Computed values

Compound  Space group  System  Method  Remark  Result  measured
In2Ni3Sb2  Cm  biaxially strained by +3% in the (010) plane  PBE  -  volume 19.0 Å³ per atom  -
RuMoN2  C2/c  -  MACE-MPA-0 (machine-learned potential)  -  bulk modulus 332 GPa  -
NiPtCoFe  Pmm2  uniaxial strain ∥ [010]: -0.8%  vdW-DF-C09  -  DOS within ~0.2 eV of EF 1.036 states/eV per atom; avg. Fermi velocity vF 2.758 10⁵ m/s; spin polarisation near the Fermi level -59.44 %; largest single-site spin moment (m_max) 2.717 μB  -
MgCd2S3  P63mc  +1% biaxial strain in the (10-10) plane  r2SCAN  -  volume 24.7 Å³ per atom  -
zinc-blende GaP  -  uniaxial strain ∥ [110]: -2%  PBE+D3  without LO-TO splitting  highest optical phonon frequency at Γ 358 cm⁻¹  unstrained GaP (zinc blende, F-43m): highest zone-centre phonon = 367 cm⁻¹ (Raman spectroscopy)
HgCd4S5  P3m1  ordering with P3m1 symmetry, 20% of pairs unlike  PET-OMAD-S (machine-learned potential)  -  E_f -0.54 eV atom⁻¹  -
Fe13YPr2C2  P6/mmm  -  PBE  -  E_f -0.03 eV atom⁻¹  -
Cu3Ni4Co3  P3m1  biaxially strained by -1% in the (0001) plane  vdW-DF  -  magnetization M 0.65 μB/atom  -
Sn3Si7  I-4m2  -  PET-OMat-S (machine-learned potential)  -  E_f 0.13 eV atom⁻¹  -
Zr5C2N3  R-3m  -1.5% biaxial strain in the (0001) plane  PBE  -  volume 12.3 Å³ per atom  -
SnCo2Au  P-6m2  -  SevenNet-l3i5 (machine-learned potential)  -  bulk modulus 130 GPa  -
W4S7Se  P3m1  -  LDA  -  CBM effective mass 0.52 m₀  -
In2TeS  Ima2  -  SCAN  doubtful: it includes the strain energy of another functional's geometry  E_f -0.42 eV atom⁻¹  -
Rh2CuP2I2  F-43m  -  PBE  -  E_f -0.17 eV atom⁻¹  -
AlIn3O6  R3  -  revPBE  -  calculated VBM–CBM gap 1.65 eV  -
Mn5Sm2Si8  P-3m1  -  PBE  -  volume 15.1 Å³ per atom  -